First-principles data

## Al5Mo (C2/c), Y_Mo, sublattice concentration 1/6
r2SCAN-L results
remark: doubtful: it includes the strain energy of another functional's geometry
substitution energy E_sub: 1.59 eV

## SrCaCu4O4 (I-4m2)
B3LYP results
calculated Eg: 3.51 eV

## ZnAg2Mg (Fm-3m), Pb_Mg, sublattice concentration 1/8
DFT-HSE06 results
substitution energy E_sub: 1.24 eV

## Ta3Hf2Si4 (P2_1/c)
DFT-r2SCAN results
volume: 16.2 Å³ per atom

## Sc2InAl3N6 (Pmm2), Cd substituting for Al (site 3 of 3), 1 in 12
DFT-r2SCAN results
substitution energy E_sub: 5.59 eV

## GaIn3ScN5 (R3m)
PET-OMat-S (machine-learned potential) results
G_Hill: 56.72 GPa
aggregate Young's modulus Y (VRH): 148.3 GPa
C11: 219.8 GPa
C12: 88.31 GPa
C13: 72.68 GPa
C33: 249.2 GPa

## Zn3Ni2IrLa3 (P-62m)
DFT-PBEsol results
compression modulus: 85 GPa

## UB2O6, Zn substituting for B in a sheet, 1 in 6
HISS results
calculated maximum gap around the Fermi energy: 3.720 eV
calculated energy gap between occupied and unoccupied states: 1.830 eV
M_tot per cell: 1 μB
maximum local spin moment: 0.649 μB

## Hf4AuSnN2 (P-6m2), neutral Hf-on-Au antisite, 32-atom cell, from the pure elements
r2SCAN+D3(BJ) results
E_f: 1.60 eV

## SnPdScLi (F-43m), Pb_Sn, sublattice concentration 1/8
PBEsol+DMFT results
largest long-lived d-shell local moment in the paramagnetic state: 0.013 μB
max. instantaneous d moment: 0.726 μB

## MoV5 (P-3m1), v_Mo[0], periodic cell with 36 atoms
r2SCAN+SOC results
D(E) averaged from about 0.4 eV below to about 0.4 eV above EF: 1.385 states/eV per atom

## CoPd2Al3 (P4/mmm), Au substituting for Co, 1 in 4
WC results
D(E) averaged from about 0.4 eV below to about 0.4 eV above EF: 0.415 states/eV per atom
spin polarization P close to the Fermi level: -11.62 %
maximum local spin moment: 0.618 μB

## B2NP (R3m), V_B[0] (site 1 of 4), 32-atom supercell, elemental reference states
DFT-HSE06 results
remark: doubtful: it includes the strain energy of another functional's geometry
E_f: 3.65 eV

## MoVO5 (P4/n), Sb_Mo, sublattice concentration 1/4
DFT-PBEsol results
lattice parameter a: 6.496 angstrom
unit-cell edge length c: 4.387 angstrom
average bond length at the dopant site (4 nearest neighbors): 1.893 angstrom
volume change per atom: -3.573 %

## Cr3Co (Cmcm)
DFT-PBEsol results
remark: doubtful
D(E) averaged from about 0.2 eV below to about 0.2 eV above EF: 0.782 states/eV per atom
spin polarization P close to the Fermi level: 51.28 %
G_Hill: 122.8 GPa
aggregate Young's modulus Y (VRH): 315.7 GPa
maximum local spin moment: 1.172 μB
ν (Hill average): 0.285

## InMnTiS3 (Cmcm), neutral In vacancy, 36-atom cell
DFT-PBEsol results
remark: not the ground state
D(E) averaged from about 0.4 eV below to about 0.4 eV above EF: 0.545 states/eV per atom
spin polarization P close to the Fermi level: -26.94 %
M_tot per cell: 17.77 μB
maximum local spin moment: 3.100 μB

## FrSeO2F (P2_1/m), (010) slab, 9.9 Å thick film
DFT-HSE06 results
calculated Eg: 5.02 eV

## Cd2SSe (P-4m2)
RS-DDH results
calculated maximum gap around the Fermi energy: 1.844 eV
calculated energy gap between occupied and unoccupied states: 1.844 eV

## TiNi2Al (Fm-3m)
DFT-r2SCAN results
lattice parameter a: 5.848 angstrom
crystal density: 6.383 g cm⁻³
mean nearest-neighbour (NN) spacing: 2.532 angstrom
avg. distance from Ni to its 8 NNs: 2.532 angstrom
expt.: a = 5.895 Å (Heusler, fully ordered, Guinier X-ray powder diffraction), density = 6.38 g/cm³ (DO3)

## CaOF (C2/m), Cl_O, sublattice concentration 1/8
DFT-PBEsol results
M_tot per cell: 1 μB
maximum local spin moment: 0.649 μB

## V3Ti4C2N5 (P-1), v_V[0] (next to 2 C and 4 N), periodic cell with 28 atoms
DFT-HSE06 results
D(E) averaged from about 0.4 eV below to about 0.4 eV above EF: 0.241 states/eV per atom

## CaBaGe (Pnma), (100) slab, 8.5 Å thick film
DFT-HSE06 results
remark: doubtful: it includes the strain energy of another functional's geometry
specific surface energy: 0.88 J/m²

## CrMo2CN2 (P-6m2), S substituting for N, 1 in 8
MACE-MPA-0 (machine-learned potential) results
substitution energy E_sub: 1.02 eV

## Hf5N4 (I4/m)
PET-OMAD-S (machine-learned potential) results
volume: 12.6 Å³ per atom